Computed values

tetragonal potassium chloropalladite (space group P4/mmm, No. 123) / r²SCAN / volume 29.2 Å³ per atom; vs lab value: volume = 28.77 Å³/atom (diffraction)